Ba2Y2O5 (C2/m), -1.5% uniaxial strain along [100] by DFT-r2SCAN -> total energy per atom referenced to zero strain 1.452 meV per atom, axial stress under uniaxial loading (tensile positive) -1.794 GPa
hexagonal Ca₃ZnAl₃Ga₂ (P-62m, #189) by SevenNet-0 (machine-learned potential) -> isotropic shear modulus μ (Hill approximation) 20.05 GPa, Young's modulus (Voigt–Reuss–Hill average) 52.92 GPa, C11 71.63 GPa, C12 34.32 GPa, C13 38.02 GPa, C33 76.37 GPa
tetragonal TiPd₅Sb (P4/mmm, #123) by PET-OMat-S (machine-learned potential) (remark: without LO-TO splitting) -> maximum zone-center phonon frequency (no LO-TO splitting) 226 cm⁻¹
monoclinic K₂PbHfTe₄ (P2/m, #10) by DD-PBE0 -> calculated VBM–CBM gap 0.90 eV
tetragonal GaAl₄P₂As₃ (I-4m2, #119) by GFN1-xTB (tight binding) -> isotropic shear modulus μ (Hill approximation) 31.62 GPa, Young's modulus (Voigt–Reuss–Hill average) 82.07 GPa, C11 117.7 GPa, C12 31.38 GPa, C13 54.17 GPa, C33 94.38 GPa
trigonal SnGeSi₄ (P3m1, #156), uniaxially strained by +1.6% along [0001] by GFN1-xTB (tight binding) (remark: without LO-TO splitting) -> maximum zone-center phonon frequency (no LO-TO splitting) 452 cm⁻¹
SrCaSc4O8 (F-43m) by HSE06+BSE -> binding energy of the first direct exciton 0.746 eV, EX (lowest bright state) 5.074 eV, refractive index n at 589 nm with electron-hole interaction 2.042
orthorhombic FeNi₃B₂ (Fmm2, #42) by DFT-HSE06 (remark: not the ground state) -> calculated VBM–CBM gap 0.00 eV
Sr2CaO3 (P-3m1), +1% biaxial strain in the (0001) plane, other dimensions held by GW (G0W0 from HSE06) -> calculated VBM–CBM gap 5.71 eV
monoclinic Ag₂CdGeSeTe₃ (Cm, #8), uniaxially strained by +1% along [100] by SG4 -> frequency of the lowest Γ-point optical mode (negative values denote imaginary frequencies) 23.41 cm⁻¹
Ni2CuAl (Pmmm) by r2SCAN+rVV10 (remark: doubtful: it includes the strain energy of another functional's geometry) -> formation energy per atom -0.36 eV/atom; vs experiment: Ni2CuAl (alloy, Pm-3m): formation enthalpy -155.6 kJ/mol (high-temperature direct reaction calorimetry)
tetragonal SnGeTe₂ (P4/mmm, #123) by DFT (LDA) -> highest phonon frequency at q = 0 for the cell used in the calculation 120.0 cm⁻¹
tetragonal CdZnSn₂As₄ (I-4, #82) by DFT-PBEsol (remark: without LO-TO splitting) -> maximum zone-center phonon frequency (no LO-TO splitting) 228 cm⁻¹
VTiSn2C4 (P3m1) by r2SCAN+rVV10 -> mean atomic volume 14.1 Å³/atom
hexagonal WHf₃Se₈ (P-6m2, #187), same cell size and shape as WHf₃S₈ by DFT (LDA) -> D(E) averaged from about 0.4 eV below to about 0.4 eV above EF 0.279 states/eV per atom
trigonal Hf₂Sn₃S₄Se₆ (P3m1, #156) by optB86b-vdW -> mean atomic volume 24.5 Å³/atom
tetragonal SrNbNO₂ (P4mm, #99) by DFT-r2SCAN (remark: without LO-TO splitting) -> maximum zone-center phonon frequency (no LO-TO splitting) 834 cm⁻¹
monoclinic Pb₂Si₃ (C2/m, #12) by optPBE-vdW -> D(E) averaged from about 0.2 eV below to about 0.2 eV above EF 0.084 states/eV per atom
Hg2SiSe3S (P1) by LMBJ -> average electron effective mass 0.23 m_e
Tl6MoO12 (R-3) by SCAN+rVV10 (remark: doubtful: it includes the strain energy of another functional's geometry) -> formation energy per atom -1.09 eV/atom
orthorhombic Nb₂Pd₃ (Immm, #71), uniaxially strained by -3% along [010] by MACE-MPA-0 (machine-learned potential) -> total energy per atom referenced to zero strain 6.437 meV per atom, axial stress under uniaxial loading (tensile positive) -4.067 GPa
tetragonal CdHg₂SnTe₄ (I-4, #82) by MACE-MPA-0 (machine-learned potential) -> formation energy per atom -0.21 eV/atom
tetragonal MoPtNi₂ (I4/mmm, #139) by DFT-PBEsol -> frequency of the lowest Γ-point optical mode (negative values denote imaginary frequencies) 154.2 cm⁻¹, phonon-limited in-plane resistivity ρab at 300 K 12.29 μΩ-cm, e-ph resistivity at 300 K (I ∥ c) 48.61 μΩ-cm, λ 0.350, electronic MFP λe (T = 300 K) 5.545 nm
tetragonal RbCl₂F (P4/mmm, #123) by DFT-PBEsol -> C11 28.76 GPa, C12 11.85 GPa, C13 5.90 GPa, C33 90.05 GPa, C44 -0.11 GPa